Simulation summary

Formula  Symmetry  Case  Functional  Thermodynamic driving force for aqueous decomposition at pH 7 and a potential of 1.23 V [eV atom⁻¹]  Proportion of atoms other than O and H forming aqueous or gaseous species at 1.23 V and pH 7 [%]  Pilling–Bedworth ratio for the O-containing solids formed at pH 7 and 1.23 V
CaCd₁₁Zn₁₁BeO₂₄  P1, no. 1  pH: 7  a Pourbaix diagram (r2SCAN, with tabulated energies of ions and oxides)  0.26  96  0.0
MgHg2Te3  P3m1  pH: 7  a Pourbaix diagram (r2SCAN+rVV10, with tabulated energies of ions and oxides)  2.77  33  1.2
Cs₂Ir₅O₁₀  P2₁/m, no. 11  pH: 7  a Pourbaix diagram (r2SCAN, with tabulated energies of ions and oxides)  0.33  29  0.5
ZnTiTeO₆  P312, no. 149  pH: 7  a Pourbaix diagram (r2SCAN, with tabulated energies of ions and oxides)  0.05  22  0.7
NbSe2  P-62c  pH: 7  a Pourbaix diagram (r2SCAN+rVV10, with tabulated energies of ions and oxides)  4.43  67  0.6